Calculated properties

| Formula | Symmetry | System | Functional | Remark | Average volume per atom [A^3/atom] | measured |
|---|---|---|---|---|---|---|
| Ga₂Au₂P₂SbAs | #3 | - | r2SCAN meta-GGA | - | 22.9 | - |
| silicon tetrafluoride | #217 | at 2 GPa | rVV10 | - | 13.5 | SiF4 (I-43m) at ambient pressure: volume 15.83 Å³/atom (diffraction) |
| rock-salt NbC | Fm-3m | - | DFT (PBEsol) | - | 11.0 | volume 11.16 Å³/atom (diffraction) |
| Hg4Se3Te | R-3m | - | HSE06 hybrid DFT | - | 24.6 | - |
| Ga₁₂Mn | #204 | - | r2SCAN meta-GGA | doubtful | 17.0 | - |
| ordered In₀.₄Al₀.₆As | #44 | - | DFT (PBEsol) | - | 24.8 | - |
| TaV3Ga2C2 | P3m1 | - | r2SCAN meta-GGA | - | 12.4 | - |
| TiCu₃LiSe₄ | #215 | - | PET-MAD-S 1.6 (machine-learned potential) | - | 20.8 | - |
| Ni3PdZn8 | Pm-3m | - | MACE-MPA-0 (machine-learned potential) | - | 16.1 | - |
| AlRhPd₂ | #123 | - | DFT (PBEsol) | - | 14.0 | - |
| Bi3AsS3Te3 | Pm | - | r²SCAN+D3(BJ) | - | 29.0 | - |
| WTa₄ | #166 | - | r²SCAN+SOC | - | 17.5 | - |
| Al₂GaBAs₄ | #6 | - | DFT-LDA | - | 19.9 | - |
| TeSbI | #11 | - | SevenNet-l3i5+D3(BJ) (machine-learned potential) | - | 35.7 | TeSbI (C2/m): volume 34.63 Å³/atom (diffraction) |
| CaCs₂Cl₄ | #139 | - | r²SCAN+D3(BJ) | - | 35.1 | - |
| ordered Sr₀.₂₅Ca₀.₇₅Te | #65 | - | vdW-DF-cx | - | 32.7 | - |